Q: What does r2SCAN give for KTaP2 (I-42d, tetragonal)?
A: The mean atomic volume is 30.9 A^3/atom.

Task: estimate the r2SCAN result for Ca4SnSiO4 (Pmn21, orthorhombic).
Answer: mean atomic volume 18.4 A^3/atom

Q: What does r2SCAN+rVV10 give for scheelite-type SrMoO4 (I41/a)?
A: The mean atomic volume is 14.4 A^3/atom.
In the lab, SrMoO4 (I41/a) shows a volume of 14.64 Å³/atom (298 K, diffraction).

Q: What does r2SCAN+U+rVV10 give for NiMo3F20 (P-1, triclinic)?
A: The mean atomic volume is 13.1 A^3/atom.

Q: What does r2SCAN+U give for MgCrO4 (magnesium chromate(VI)) (Cmcm, orthorhombic)?
A: The mean atomic volume is 12.1 A^3/atom.
In experiments on it, the volume is 11.78 Å³/atom (diffraction).

Task: estimate the r2SCAN result for La4GeS2 (Cmcm, orthorhombic).
Answer: mean atomic volume 29.0 A^3/atom

Task: estimate the r2SCAN result for Ta13Nb2Tl (P4/nmm, tetragonal).
Answer: mean atomic volume 18.6 A^3/atom

Q: What does r2SCANh give for BiTa8Nb7O40 (Cm)?
A: The mean atomic volume is 17.9 A^3/atom.